Calculated properties

DFT (PBEsol) run on rocksalt LaSb finished: volume = 33.6 Å³ per atom [observed: volume = 33.93 Å³/atom (diffraction)]
r2SCAN meta-GGA run on Zr15O32Te in No. 1 finished: density = 5.82 g/cm³, energy above competing phases = 14 meV/atom, cohesive energy = 7.28 eV/atom
r2SCAN meta-GGA run on ErCs3Te3 in No. 12 finished: density = 4.20 g/cm³, energy above competing phases = 17 meV/atom
HSE06 hybrid DFT run on CdMg5S6 in No. 157 finished: calculated band gap = 4.11 eV
HSE06 hybrid DFT run on Sn4ZrO10 in No. 2 finished: net magnetic moment = 0.00 μB per atom
the study of doping limits (r2SCAN, against HSE06's band edges) run on ZnCd3O4 in No. 31 finished: p-type doping limit above the valence-band top = 0.36 eV, n-type doping limit below the conduction-band bottom = -2.29 eV
r2SCAN meta-GGA run on Co10FeB3 in No. 225 finished: density = 8.13 g/cm³, energy above competing phases = 71 meV/atom, cohesive energy = 5.12 eV/atom, states at Fermi level = 0.95 per eV per atom
r2SCAN meta-GGA run on Hf3O in R-3c, (0001) surface finished: surface energy = 2.02 J/m²
RPBE run on (10-10) Ga3MgSc5 surface in No. 193 (remark: on the Sc2Ga side of (10−10), next to Sc) finished: barrier to splitting adsorbed H2O in RPBE = 0.22 eV, transition-state energy for splitting H2O in RPBE = -0.444 eV, energy of H2O's fragments side by side in RPBE = -2.42 eV
r2SCAN+U run on monoclinic CrKF3 finished: largest atomic moment = 3.11 μB, magnetisation = 0.00 T, lead of parallel spins over the best other order = -2 meV per magnetic atom [observed: ordered moment = 3.34 μB (for Cr, at 10 K, by neutron diffraction, on a polycrystal)]
r2SCAN meta-GGA run on AgOsGd2 in No. 123 finished: density = 11.38 g/cm³, energy above competing phases = 4 meV/atom, cohesive energy = 5.00 eV/atom, states at Fermi level = 0.49 per eV per atom
the study of doping limits (r2SCAN, against HSE06's band edges) run on TaGaSr2O6 in No. 87 finished: n-type doping limit below the conduction-band bottom = 1.49 eV, p-type doping limit above the valence-band top = 1.58 eV, lower doping limit = 1.49 eV